DFT results

| Crystal | Space group | Case | experimental value | Functional | Remark | Result |
|---|---|---|---|---|---|---|
| CeRbOSe | #25 | As atom occupying a Se lattice site, doped with 12.5% arsenic, biaxially strained by +1.2% in the ordered crystal's own (001) plane | - | PBEsol | doubtful | mean density of states in a window of roughly ±0.4 eV centred on EF 1.132 states/eV per atom; electron spin polarization in an energy window around EF 87.37 % |
| aluminum nitride | - | - | band gap = 6.0 eV (direct) | HSE06@PBE | - | computed energy band gap 5.5 eV |
| ordered Hf₀.₅Ti₀.₅Ge₀.₅Si₁.₅ | #5 | (100)-oriented surface, 6.5 Å thick | - | r²SCAN | - | work function φ 4.2 eV |
| boron nitride | #187 | - | BN (hexagonal (h-BN), P63/mmc): smallest direct gap = 6.4 eV (film, 300 K, photocurrent spectroscopy) | PBE | - | computed lowest direct bandgap 4.418 eV |
| rutile-type silica | - | Al atom occupying a Si lattice site, 1 in every 8 substituted | - | SevenNet-l3i5 (machine-learned potential) | - | ΔE_sub 0.4 eV |
| ZrTi₂CN₂ | #107 | S atom occupying a N lattice site (next to 2 Ti and 4 Zr), 1 in every 10 substituted | - | r²SCAN | - | mean density of states in a window of roughly ±0.4 eV centred on EF 0.321 states/eV per atom |
| NiAs-type chromium antimonide | - | (112̄0)-oriented surface, 8.0 Å thick | - | SevenNet-0 (machine-learned potential) | - | surface energy per unit area 0.9 J/m2 |
| FeTiSb | - | thin (110)-oriented layer, film thickness ~8 Å | - | PBEsol | - | mean density of states in a window of roughly ±0.2 eV centred on EF 0.818 states/eV per atom; electron spin polarization in an energy window around EF -27.29 %; highest spin magnetic moment among all atomic sites 1.668 μ_B |
| SnFeRu₂ | #225 | (110)-oriented surface, 4.3 Å thick | - | PBEsol | - | work function φ 4.7 eV |
| beta-molybdenum disilicide | #180 | - | - | TPSS | - | computed gap between the highest occupied and lowest unoccupied levels 0.077 eV |
| MoSeTe | #8 | - | - | rev-vdW-DF2 | - | computed largest spacing between adjacent energy levels near the Fermi level 0.627 eV; computed gap between the highest occupied and lowest unoccupied levels 0.627 eV |
| BaPbZr2O6 | P4/mmm | - | - | PBE | doubtful | hole effective mass (harmonic mean over directions) 1.681 m₀ |
| Sb₂SSeTe | #160 | - | - | MACE-MPA-0+D3(BJ) (machine-learned potential) | - | enthalpy of formation -0.3 eV atom⁻¹ |
| Ni₂MnMg₃ | #227 | Cr atom occupying a Mn lattice site, 1 in every 4 substituted | - | PBEsol | - | ΔE_sub 0.5 eV |
| ordered Mg₀.₅Zn₀.₅O | #166 | (101̄0)-oriented surface, 5.2 Å thick | Mg0.5Zn0.5O (alloy): band gap = 4.5 eV (film, metastable solid solution) | HSE06+D3(BJ) | - | computed energy band gap 1.8 eV |
| Mg₇Li | #187 | - | - | PBEsol | - | V/N 22 Å^3/atom |
| ordered Mg₀.₂₅Cd₀.₂₅Zn₀.₅Te | #8 | - | - | PBEsol | - | average electron effective mass 0.10 m₀ |
| ordered In₀.₅Ga₀.₅Sb | #156 | - | In0.5Ga0.5Sb (alloy, F-43m): band gap = 0.43 eV | HSEsol | - | computed energy band gap 0.0 eV |
| Al₂CoIr | - | thin (110)-oriented layer, roughly 8 Å in thickness, outermost Al sites occupied by Ti | - | PBE | - | mean density of states in a window of roughly ±0.2 eV centred on EF 0.783 states/eV per atom |
| magnesium oxide | - | (001)-oriented surface, 10.5 Å thick | MgO (Fm-3m): electron affinity = 0.85 eV | vdW-DF-cx | - | E_vac − E_CBM 1.2 eV |
| barium telluride | - | thin (110)-oriented layer, film thickness ~10 Å | - | LDA | - | computed lowest direct bandgap 1.683 eV |
| In₃AgNi | #156 | (112̄0)-oriented surface, 4.6 Å thick | - | PBE | - | work function φ 4.1 eV |
| MgLiP | P-62m | (10-10) surface, 17.0 Å film | - | RPBE | - | E_vac − E_CBM 3.2 eV |
| zinc blende aluminum phosphide | #216 | - | - | PBE+D3(BJ) | - | hole effective mass (harmonic mean over directions) 0.350 m₀; frequency of the highest optical mode at Γ in the computed cell 445.5 cm^-1 |
| cesium tellurium iodide | #225 | (111)-oriented surface, 6.7 Å thick | - | r²SCAN | - | average nearest-neighbour interatomic distance 3.187 Å; z_max − z_min of the slab's atomic positions 3.432 Å; minimum atomic pair distance r_min 2.963 Å |
| Zn₂PBr | #156 | two-dimensional crystal, 1-layer | - | LDA | doubtful | E_vac − E_CBM 4.3 eV |
| ordered Mg₀.₂Hg₀.₆Zn₀.₂Te | #44 | neutral antisite Zn on the Hg sublattice (site 3 of 3), periodic cell with 30 atoms | - | PBEsol | - | average outward displacement of the defect's nearest neighbors -0.160 Å; maximum host-atom displacement 0.176 Å |
| tetragonal tungsten trioxide | #130 | - | a = 5.288, c = 7.863 Å (diffraction) | PBEsol | - | length of lattice vector a 5.250 Å; c 7.852 Å |
| ordered YTa₀.₅Nb₀.₅O₄ | #1 | - | - | PBE | doubtful: it includes the strain energy of another functional's geometry | mixing energy relative to YNbO₄ and YTaO₄ in the P21 structure 0.817 meV/atom |
| tellurium-I | - | - | volume = 33.99 Å³/atom (diffraction) | PBE+D3(BJ) | - | V/N 32 Å^3/atom |
| cadmium tin phosphide | #160 | Bi atom occupying a Sn lattice site, 1 in every 7 substituted | - | PBE | - | length of lattice vector a 4.251 Å; c 20.57 Å; mean dopant–neighbour distance over the 4 closest atoms 2.792 Å; relative change in mean atomic volume 1.230 % |
| CrZr₄N₅ | #71 | (010)-oriented surface, 4.5 Å thick | - | HSE06 | - | highest spin magnetic moment among all atomic sites 2.771 μ_B |